DFT results

BaBi3 in Pm-3m, (311) surface, 9.1 Å film by vdW-DF3-opt2 => calculated band gap 0.00 eV
SeZr in P4/nmm by DFT-LDA => calculated band gap 0.00 eV
Ge2HgTe8Zn3 in C2 by r²SCAN => calculated band gap 0.55 eV
Au2Pd7 in C2/m by GGA-PBEsol => calculated band gap 0.00 eV
bcc Fe (110), slab thickness = 5.9 Å by PBEsol+SOC => calculated band gap 0.00 eV [measured: bulk Fe (Im-3m): band gap 0 eV (a metal, no gap)]
AlGa4N3P2 (100) in C2, slab thickness = 11.5 Å by vdW-DF3-opt2 => calculated band gap 0.50 eV
As2Ba4O (100) in I4mm, slab thickness = 12.6 Å by N12-SX => calculated band gap 0.31 eV
Bi5Sb7, (010) film, about 13 Å thick ({11-20} on the underlying hexagonal axes), with Sn for the outermost Sb by HSE => calculated band gap 0.00 eV
Hf2Se8TiZr in C2/m, two-dimensional (2D) nanosheet, 2 layers thick by HSE12s => calculated band gap 0.82 eV
Hf3Pd5 (110) in P4/mmm, slab thickness = 7.2 Å by HSE => calculated band gap 0.00 eV
Fe3GaSi2 in P6/mmm by HISS => calculated band gap 0.00 eV
GaIO6Pb (11-20) in P312, slab thickness = 5.2 Å by BLYP => calculated band gap 2.35 eV
Ba2OP2Sr2 (100) in I4/mmm, slab thickness = 4.8 Å by HSE => calculated band gap 1.13 eV
RhSn4 (110) in Ccce, slab thickness = 11.1 Å by r²SCAN => calculated band gap 0.00 eV
Se2Ti, slab cut parallel to the (001) plane, thickness ≈ 8 Å by GGA-PBEsol => calculated band gap 0.00 eV
Bi2MgSr2 in Cmc21 by GLLB-SC => calculated band gap 1.42 eV